Simulation summary

Compound  Symmetry  System  Method  Volume [Å³ per atom]  experiment
orthorhombic Mo₂WVSi₈  Pmmm, #47  -  r2SCAN  13.2  -
hexagonal PdBaP  P6₃/mmc, #194  -  PET-OMAD-S (machine-learned potential)  23.6  -
MoSi2-type Au2Al  I4/mmm  +1% biaxial strain in the (001) plane  PBEsol  16.3  -
CaCuAs  P63/mmc  -  LDA  18.7  -
Heusler Co2MnGa  Fm-3m  +3% uniaxial strain along [111]  LDA  11.0  -
Li2ClBr  I-42d  -  r2SCAN+D3(BJ)-ATM  22.1  -
triclinic InLiNa₂Br₂Cl₄  P1, #1  -  LDA  24.4  -
cubic Cu₃PTe₄  P4̄3m, #215  -  PBEsol  25.1  -
tetragonal CuMgBa  P4/nmm, #129  -  r2SCAN  30.3  -
orthorhombic SnGa₂AuSr  Imm2, #44  -  PBEsol  22.7  -
CsCl-type PdLi  Pm-3m  -  HSE06  13.2  volume 13.19 Å³/atom (diffraction)
orthorhombic Ga₂InSc₃N₆  Pmmm, #47  -  N12  10.7  -